DFT results

Task: estimate the DFT (r2SCAN) result for Si₃₄B₂C₃₅O [Pmm2].
Answer: cell volume per atom 10 Å3/atom

Q: What does DFT (r2SCAN) give for CaMgMo₆S₈ [P1]?
A: The cell volume per atom is 19 Å3/atom.

Q: What does hybrid DFT (HSE06) give for GeO₂ [C2/c]?
A: The theoretical minimum direct band gap is 5.43 eV.
Measurements on GeO2 (rutile, P42/mnm) find a band gap of 4.68 eV (10 K, optical absorption).

Task: estimate the band alignment in G0W0 (on r2SCAN's bands) result for the (111) surface of antifluorite Rb2Te [Fm-3m].
Answer: quasiparticle ionisation energy (IE) from G_0W_0 4.80 eV and EA (G0W0, most stable surface) 1.09 eV
As measured, Rb2Te (phase not stated) has an ionisation energy of 3.7 eV (photoemission threshold) and an electron affinity of 0.5 eV.

Task: estimate the the study of doping limits (r2SCAN, against HSE06's band edges) result for 2H-SiC [P63mc].
Answer: p-type doping limit relative to the valence band maximum -0.79 eV and n-type pinning energy below the CBM -1.14 eV

Q: What does DFT (r2SCAN) give for CsPd₂Te₃ [R3̄m]?
A: The cell volume per atom is 34 Å3/atom.

Task: estimate the hybrid DFT (HSE06) result for Tl3ScIn2Se6 [C2/m].
Answer: theoretical minimum direct band gap 0.83 eV and theoretical E_gap with SO coupling 0.21 eV

Task: estimate the DFT (r2SCAN) result for LiSn₄Se₈ [R3̄m].
Answer: shear modulus G 24 GPa and elastic modulus (E) 58 GPa